According to r2SCAN, TiNbB (P3m1) (remark: without LO-TO splitting) has a maximum zone-center phonon frequency (no LO-TO splitting) of 578 cm^-1.

According to PET-OMAD-S (machine-learned potential), Ge₅C₃ (P4̄3m) has a K0 of 132 GPa.

In the lab, unstrained NbB2 (AlB2 type, P6/mmm) shows a band gap of 0 eV (a metal, no gap). At the r2SCAN level, hexagonal NbB₂ (uniaxially strained by -1% along [112̄0]) shows a theoretical bandgap of 0.00 eV.

At the PBE level, TiSiC2 (P-4m2) shows an elastic stiffness c13 of 130.2 GPa, an elastic stiffness c33 of 299.8 GPa, an elastic stiffness c44 of 57.25 GPa, a VRH Poisson's ratio of 0.342, a longitudinal sound velocity vl (polycrystalline) of 8.772 km s⁻¹ and a vt (polycrystal) of 4.294 km s⁻¹.

According to r2SCAN, tetragonal LaC₂ has a N(E) within ~0.2 eV of EF of 0.315 states/eV per atom, a mean carrier speed at the Fermi energy of 7.709 10⁵ m/s, an orientationally averaged unscreened plasma frequency of 5.873 eV, an in-plane Drude plasma frequency of 5.383 eV, a Drude plasma energy ħω_p along the c axis of 6.747 eV and a bulk resistivity × MFP, directional mean of 12.47 10⁻¹⁶ Ω m².

At the MACE-MPA-0 (machine-learned potential) level, ZnLa (Pm-3m) (on the lattice of MgLa) shows a Hill shear modulus of 17.83 GPa, an E_VRH of 44.71 GPa, an elastic stiffness c11 of 51.59 GPa, an elastic stiffness c12 of 19.69 GPa, an elastic stiffness c44 of 19.20 GPa and a VRH Poisson's ratio of 0.254.

At the MS2 level, GaBAs₂ (P4̄m2) (ε_biax = -2.4% in the (001) plane) shows a theoretical minimum direct energy gap of 1.001 eV.

At the AM05 level, TaNbMo (P3m1) shows a formation energy per atom of -0.08 eV/atom.

According to PBEsol+SOC, Os (P63/mmc) (+1.6% biaxial strain in the (0001) plane, other dimensions held) has a N(E) within ~0.2 eV of EF of 0.631 states/eV per atom and a mean carrier speed at the Fermi energy of 7.249 10⁵ m/s.

As measured, Ge (Fd-3m) at ambient pressure has a volume of 22.64 Å³/atom (298 K, diffraction). According to LDA, Ge (under 2 GPa) has a cell volume per atom of 22.2 Å³ per atom.

According to PET-OMat-S+D3(BJ) (machine-learned potential), B₆P (R3̄m) has a cell volume per atom of 8.6 Å³ per atom.

In experiments on unstrained PbS (NaCl type, Fm-3m), the band gap is 0.42 eV (300 K, direct). According to LDA, galena (PbS) (Fm3̄m) (ε_biax = +3.6% in the (001) plane) has a theoretical bandgap of 0.16 eV.